Calculated properties

monoclinic lithium metatitanate, biaxial ε∥ = +2%, (100) plane by rigid-ion Morse (force field) → energy relative to the unstrained cell 3.624 meV/atom, mean in-plane stress, positive in tension 3.003 GPa
TiBiMn2O6 (R3) by DFT (PBE) → density of states within about 0.2 eV of the Fermi level 0.405 states/eV per atom, spin polarisation near the Fermi level -100 %, largest spin moment on one atom 4.627 μB
orthorhombic Au1 Cu1 Li1 (Imma, #74) by PET-MAD-S 1.6 (machine-learned potential) → bulk modulus 78 GPa
monoclinic Al1 In7 N8 (Pm, #6) by PET-OMAD-S (machine-learned potential) (remark: without LO-TO splitting) → highest zone-center phonon 661 cm-1
trigonal Ba2 Nb1 Se6 Ti1 (P-3m1, #164) by DFT-LDA → density of states at the Fermi level 0.148 states/eV per atom
SnSi11 (C2) by DFT (PBE) → formation energy 0.0 eV/atom
hexagonal rhenium trioxide (P6322, #182), biaxial ε∥ = +3%, (0001) plane by DFT (PBE) (remark: without LO-TO splitting) → highest zone-center phonon 841 cm-1
trigonal Ga1 N2 Sc1 (P3m1, #156) by r2SCAN meta-GGA → density 4.567 g/cm³, mean distance to the nearest neighbour 1.990 Å, lattice constant a 3.373 Å, lattice constant c 5.266 Å, mean distance from the Sc site to its 4 nearest neighbours 2.071 Å
monoclinic Lu1 O7 Sc1 Si2 (C2, #5) by SevenNet-l3i5 (machine-learned potential) → shear modulus (Hill average) 67.54 GPa, Young's modulus (Hill average) 176.6 GPa
trigonal Al2 Ga1 N3 (P3m1, #156) by PET-MAD-S 1.6 (machine-learned potential) → bulk modulus 195 GPa
monoclinic Pb3 Se2 Te1 (C2/c, #15), biaxial ε∥ = -0.8%, (100) plane by DFT (PBEsol) → calculated band gap 0.4 eV
W3MoS8 (P-6m2), -1.2% uniaxial strain along [0001] by GFN1-xTB (tight binding) → calculated smallest direct gap 1.108 eV [measured: Mo0.25W0.75S2 (alloy, P63/mmc): band gap 2.27 eV (1 layer, 300 K, scanning tunnelling spectroscopy)]
cubic Bi1 Cs2 F6 Na1 (Fm-3m, #225) by LDA+U → hole mass (harmonic mean over directions) 5.176 m_e
Sn3GeSe4 (Cm) by DFT-LDA → formation energy -0.3 eV/atom
orthorhombic Al4 As1 P3 (Amm2, #38) by PET-OMat-S (machine-learned potential) → shear modulus (Hill average) 44.74 GPa, Young's modulus (Hill average) 112.9 GPa
monoclinic Ag1 Cu3 Ni2 Sn2 (Pm, #6), biaxial ε∥ = -1%, (001) plane by SevenNet-l3i5 (machine-learned potential) → energy relative to the unstrained cell 1.084 meV/atom, mean in-plane stress, positive in tension -1.246 GPa
trigonal Mg1 O2 Zn1 (P3m1, #156), biaxial ε∥ = +1.5%, (0001) plane by DFT (PBEsol) → lowest optical phonon at the zone centre (negative if imaginary) 134.7 cm⁻¹, mean electronic relative permittivity 3.844
Ga5Al3Se8 (P3m1) by PET-OMat-S+D3(BJ) (machine-learned potential) → lowest optical phonon at the zone centre (negative if imaginary) 12.78 cm⁻¹
tetragonal Ta2 Zr1 (I4/mmm, #139), [001] axis strained uniaxially by +1.5% by PET-MAD-S 1.6 (machine-learned potential) → energy relative to the unstrained cell 0.540 meV/atom, uniaxial stress, positive in tension 0.560 GPa
Pb5SnS4Se2 (P1), +1% biaxial strain in the (001) plane by DFT (PBEsol) (remark: doubtful: the k-mesh, or the interpolation on it, may be too coarse) → shortest distance from Se to its first shell of neighbours 2.989 Å, longest distance from Se to its first shell of neighbours 3.116 Å
body-centered tetragonal indium, biaxial ε∥ = +2.4%, (001) plane by DFT (PBE) → volume 28 Å³/atom [measured: unstrained In (I4/mmm): volume 25.49 Å³/atom (diffraction)]
monoclinic Al1 As5 In4 P1 Sb1 (Cm, #8) by PBEsol+D3(BJ) → calculated band gap 0.2 eV
hexagonal Au1 Ga1 Mg1 (P-62m, #189), biaxial ε∥ = -2%, (11-20) plane by DFT-LDA → density of states within about 0.2 eV of the Fermi level 0.285 states/eV per atom
monoclinic Ba1 F8 Sr3 (C2/m, #12) by DFT (PBEsol) → formation energy -3.9 eV/atom